Computed values

crystal, symmetry, expt., theory, remark, V/N [Å³/atom]
tetragonal Cd2OS, I-42d, -, r2SCANh, -, 20
orthorhombic MoYO3, Pnma, -, PET-OMat-S (machine-learned potential), not the ground state, 13
tetragonal Al5Co2Hf, I4/mmm, -, r2SCAN meta-GGA, -, 14
monoclinic Al2GaInS4Se2, Cm, -, r2SCAN+D3(BJ), -, 22
ZrNbIr10, C2/m, -, HSE06 hybrid DFT, -, 15
hexagonal In2Pd4ZrHf, P-6m2, -, r2SCAN meta-GGA, -, 18
wolframite-type MoMgO4, P2/c, "MoMgO4 (C2/m): volume = 13.23 Å³/atom (293 K, diffraction)", r2SCAN+rVV10, -, 11
monoclinic Zn2Au5, C2/c, -, r2SCAN meta-GGA, -, 17